Simulation summary

HfZrSnS6 (space group Cm), +1% biaxial strain in the (001) plane by GW (G₀W₀@r2SCAN) => computed band-gap energy 1.6 eV
orthorhombic Au4CaBaSi4 (space group Cmmm, No. 65) by hybrid DFT (HSE06) => formation energy from the elements -0.4 eV atom⁻¹
cubic FeBaO3 by sX-LDA => computed band-gap energy 0.0 eV
tetragonal In2RhPd (space group P4/mmm, No. 123) by MS2 => density of states N(E) averaged over approximately E_F ± 0.2 eV 0.488 states/eV per atom, ⟨v_F⟩ 5.329 10⁵ m/s
α-magnesium chloride (space group R-3m, No. 166), +1.8% [1-100]/[11-20] shear strain by r2SCAN+D4 => energy relative to the unstrained structure 0.654 meV/atom, shear stress 0.520 GPa
PbOsF6 (space group R-3) by DFT (r2SCAN) => volume per atom 16 Å3/atom
NbNi4Ga (space group C2/m), +2% biaxial strain in the (010) plane, other dimensions held by DFT-PBEsol => density of states N(E) averaged over approximately E_F ± 0.2 eV 0.717 states/eV per atom, energy relative to the unstrained structure 12.34 meV/atom, average in-plane stress (σ_xx + σ_yy)/2 (tensile > 0) 7.687 GPa
Hg3SSe2 (space group P3m1), at 2 GPa by Stillinger-Weber (force field) => volume per atom 26 Å3/atom
orthorhombic AlInNSb (space group P222_1, No. 17) by HSEsol (remark: doubtful: it relaxed to a cell whose proportions differ from the given one's by over 8%) => density of states N(E) averaged over approximately E_F ± 0.2 eV 0.321 states/eV per atom
cotunnite-type lead fluoride by DFT (r2SCAN) => formation energy from the elements -2.6 eV atom⁻¹ [lab value: formation enthalpy = -677 kJ/mol (orthorhombic)]
Cs2AgRhCl6 (space group P-3m1), +1% biaxial strain in the (10-10) plane by DFT (r2SCAN) => lowest Γ-point phonon frequency excluding acoustic modes (imaginary reported as negative) 39.99 1/cm, direction-averaged optical dielectric constant 3.091, long-wavelength index of refraction (isotropic average) 1.758
ScPbO2Cl (space group I4mm) by hybrid DFT (HSE06) => computed minimum direct band gap 4.500 eV
tetragonal Zn3Pt2Rh (space group P4/mmm, No. 123) by hybrid DFT (HSE06) (remark: doubtful: it includes the strain energy of another functional's geometry) => formation energy from the elements -0.7 eV atom⁻¹
cubic Cu3V (space group Pm-3m, No. 221), using the VIr3 cell parameters by MACE-MPA-0 (machine-learned potential) (remark: without LO-TO splitting) => highest optical phonon frequency at Γ 163 1/cm
monoclinic KAsF4 (space group C2, No. 5), biaxially strained by +1.5% in the (001) plane, cell otherwise fixed by DFT (r2SCAN) => ε_s 6
rhombohedral Ga4InAs2Sb3 (space group R3m, No. 160) by r2SCAN+SOC => density of states N(E) averaged over approximately E_F ± 0.2 eV 0.016 states/eV per atom
tetragonal B2NP (space group I-42d, No. 122) by LAK => directionally averaged hole effective mass (harmonic mean) 0.914 m₀
monoclinic GaCaH5 (space group P2_1, No. 4), under biaxial strain of +2% in the (001) plane by r2SCAN+D3(BJ) => energy relative to the unstrained structure 2.113 meV/atom, average in-plane stress (σ_xx + σ_yy)/2 (tensile > 0) 1.597 GPa
rhombohedral Al3InN3As (space group R3m, No. 160) by PBEsol+D3(BJ) (remark: doubtful: it includes the strain energy of another functional's geometry) => formation energy from the elements -0.6 eV atom⁻¹
trigonal GaMg2La3 (space group P-3m1, No. 164) by PET-MAD-S 1.6 (machine-learned potential) => lowest Γ-point phonon frequency excluding acoustic modes (imaginary reported as negative) 11.08 1/cm
Li2GeSe3 (space group Imm2), +2% biaxial strain in the (001) plane by DFT (LDA) => energy relative to the unstrained structure 2.158 meV/atom, average in-plane stress (σ_xx + σ_yy)/2 (tensile > 0) 0.824 GPa
orthorhombic Si2CGe (space group Fmm2, No. 42), -2.4% [001] uniaxial strain by hybrid DFT (HSE06) (remark: without LO-TO splitting) => highest optical phonon frequency at Γ 720 1/cm
trigonal Mg5HgS3Se3 (space group P3m1, No. 156) by DFT (LDA) => volume per atom 24 Å3/atom
cubic GaY3N (space group Pm-3m, No. 221) by SevenNet-0 (machine-learned potential) => Voigt–Reuss–Hill shear modulus 36.22 GPa, E_VRH 95.10 GPa, elastic modulus C11 163.8 GPa, elastic modulus C12 45.14 GPa, elastic modulus C44 25.72 GPa, Voigt-Reuss-Hill Poisson ratio ν_VRH 0.313
tetragonal AlInTe2 (space group I4/mcm, No. 140) by WC => volume per atom 30 Å3/atom
Hf2N2O (space group I4/mmm) by DFT (LDA) => volume per atom 17 Å3/atom
Rh (space group P63/mmc), +2% biaxial strain in the (0001) plane, other dimensions held by DFT (r2SCAN) => density of states N(E) averaged over approximately E_F ± 0.2 eV 1.556 states/eV per atom, ⟨v_F⟩ 3.983 10⁵ m/s, free-carrier plasma energy averaged over all directions 7.853 eV, ab-plane unscreened plasma frequency 7.774 eV, intraband plasma energy for polarisation parallel to the c axis 8.008 eV, orientationally averaged ρλ figure of merit 4.112 10⁻¹⁶ Ω m² [lab value: Rh (Fm-3m): product of resistivity and mean free path = 4.5 10⁻¹⁶ Ω m² (film, by Fuchs' model, Fuchs-Sondheimer fit of resistivity against thickness); unstrained Rh (Fm-3m): plasma energy = 5.19 eV (from infrared Drude fit, optical), plasma energy = 4.16 eV (from infrared Drude fit, optical)]
Zr2Pt (space group Immm) by hybrid DFT (HSE06) => volume per atom 20 Å3/atom
AlB2-type magnesium diboride (space group P6/mmm, No. 191) by hybrid DFT (HSE06) => density of states N(E) averaged over approximately E_F ± 0.2 eV 0.178 states/eV per atom, ⟨v_F⟩ 10.40 10⁵ m/s
HfZrCrMo3 (space group R3m) by DFT (r2SCAN) => ρ 9.763 g/cm^3, mean NN distance 2.763 Å, length of lattice vector a 5.313 Å, c 12.72 Å, average distance between Cr and its 6 nearest neighbours 2.617 Å, average distance between Mo and its 6 nearest neighbours 2.643 Å
rhombohedral SnY2CaO6 (space group R3, No. 146), under biaxial strain of +3% in the (10-10) plane by B3PW91 => computed band-gap energy 5.4 eV
tetragonal CdCs2Cl2Br2 (space group I4/mmm, No. 139) by DFT (r2SCAN) => formation energy from the elements -1.9 eV atom⁻¹